Tl₃AsSe₃ (space group #160), (101̄0)-plane biaxial strain: +2%, cell clamped out of plane
functional: WC
calculated direct band gap: 0.509 eV
measured: unstrained Tl3AsSe3 (R3m): band gap = 1.3 eV

CdZnSe₂ (space group #156), [0001] axis strained by +1.5%, remaining dimensions unchanged
functional: PBE0@PBE
calculated direct band gap: 2.240 eV
measured: unstrained CdZnSe2 (alloy, F-43m): band gap = 2.1 eV (experimental value quoted from Adachi's 2009 compilation)

CdF₂ (space group #225), in the HgF₂ lattice
functional: GW (G₀W₀@PBE)
calculated direct band gap: 5.368 eV
measured: unstrained CdF2 (Fm-3m): smallest direct gap = 8.4 eV

Bi₃SbTe₆, 2D sheet
functional: HSE06
calculated direct band gap: 1.558 eV

GaAl₃O₆ (space group #146)
functional: HSE06@PBE
calculated direct band gap: 6.710 eV
measured: GaAl3O6 (alloy, R-3c): band gap = 7.88 eV (film, XPS energy-loss onset)

Ge2N2O (space group Cmc21)
functional: HSE06@PBE
calculated direct band gap: 4.123 eV

Sc₇InN₈ (space group #10), (001) biaxial strain, ε = +1.5%
functional: PBE
calculated direct band gap: 0.350 eV

Ga₅AlAs₆ (space group #8), +1.6% uniaxial deformation along [001]
functional: PBEsol
calculated direct band gap: 0.452 eV

Mg₂Sb₂O₇ (space group #12)
functional: LDA
calculated direct band gap: 2.386 eV

Pb₂ZrSnSe₆ (space group #8)
functional: PBEsol
calculated direct band gap: 0.807 eV

zincblende CdSe (space group #216), (111) biaxial strain, ε = -1.5%
functional: PBEsol0
calculated direct band gap: 1.778 eV
measured: unstrained CdSe (sphalerite, F-43m): band gap = 1.7 eV (300 K, direct)

InGaAlN3 (space group Imm2)
functional: PBE
calculated direct band gap: 1.211 eV